LAK run on monoclinic Ta3VC4 in C2/m, R-3m order (remark: doubtful: it includes the strain energy of another functional's geometry) finished: ΔE vs. P21/m order = 0.965 meV atom⁻¹
PBE+D3(BJ) run on MoSeTe in R3m, -1.2% biaxial strain in the (0001) plane finished: strain perpendicular to the (0001) plane = 0.775 %
PBE+D3 run on GaSe, two-dimensional crystal finished: E_vac − E_VBM = 5.42 eV
GGA-PBE run on rhombohedral ordered Cs0.5K0.5Cl in R-3m, +1% biaxial strain in the (0001) plane finished: energy difference ΔE with respect to the unstrained lattice = 0.271 meV atom⁻¹, average of the two in-plane principal stresses (tension taken as positive) = 0.196 GPa
GGA-PBEsol run on Sr2FeVO6 in P4/mmm, at 8 GPa finished: DOS near EF (about ±0.2 eV) = 0.256 states/eV per atom, spin polarisation near the Fermi level = -35.43 %, maximum local spin moment = 2.504 μB
r²SCAN run on orthorhombic ordered Cd0.5Zn0.5S0.5Se0.5 in Pmm2, +1.5% biaxial strain in the (100) plane finished: calculated smallest direct gap = 1.297 eV [observed: Cd0.5Zn0.5S0.5Se0.5 (wurtzite, P63mc): band gap = 2.43 eV (film, 300 K, optical transmission)]
rev-vdW-DF2 run on Fe5B2P in I4/mcm, +1.5% biaxial strain in the (001) plane finished: magnetic moment per atom = 0.97 μB/atom [observed: unstrained Fe5B2P (tetragonal, I4/mcm): saturation moment per atom = 1.08 μB (extrapolated to 0 K)]
GGA-PBEsol run on monoclinic GeSi5 in P2/m, at 1 GPa finished: calculated band gap = 0.42 eV